DFT results

We ran PET-MAD-S 1.6 (machine-learned potential) on HfNbN2 (No. 187) and found that its V/N is 11.1 Å³ per atom.
We ran MACE-MPA-0+D3(BJ) (machine-learned potential) on Pb2HfTiO6 (No. 99) and found that its V/N is 13.5 Å³ per atom.
We ran DFT (PBEsol) on HfZr3O8 (No. 121) and found that its V/N is 11.1 Å³ per atom.
When In5AlN6 (P31m) is calculated with PET-OMAD-S (machine-learned potential), the V/N is 14.5 Å³ per atom.
When Ba2SiGeO6 (No. 4) is calculated with rigid-ion Morse (force field), the V/N is 17.1 Å³ per atom.
We ran MACE-MPA-0 (machine-learned potential) on GeSiO4 (No. 4) and found that its V/N is 15.9 Å³ per atom.
When Bi3SbS2Te2Se2 (No. 8) is calculated with optB88-vdW, the V/N is 31.1 Å³ per atom.
When BAl4As3Sb2 (Cm) is calculated with PET-OMAD-S (machine-learned potential), the V/N is 23.4 Å³ per atom.
We ran MACE-MPA-0 (machine-learned potential) on Si7C (P-43m) and found that its V/N is 17.3 Å³ per atom.
We ran Tersoff (force field) on CSi2 (No. 156) and found that its V/N is 12.9 Å³ per atom.
We ran MACE-MPA-0+D3(BJ) (machine-learned potential) on LiCuHf2Se5 (Cmcm) and found that its V/N is 21.0 Å³ per atom.
We ran BLYP+D3(BJ) on In3As2P (No. 36) and found that its V/N is 28.2 Å³ per atom.
Experimentally, PbTe (Fm-3m) has a volume of 33.61 Å³/atom (298 K, diffraction). When rock-salt PbTe (Fm-3m) is calculated with DFT (PBEsol), the V/N is 33.4 Å³ per atom.
Measurements on PdSn4 (Ccce) find a volume of 23.55 Å³/atom (diffraction). We ran r2SCAN meta-GGA on PdSn4 (No. 68) and found that its V/N is 24.1 Å³ per atom.
As measured, VO2 (C2/m) has a volume of 11.42 Å³/atom (diffraction). We ran MACE-MPA-0 (machine-learned potential) on vanadium dioxide(B) and found that its V/N is 12.0 Å³ per atom.
We ran DFT (PBE) on LaYCl6 (No. 174) and found that its V/N is 25.9 Å³ per atom.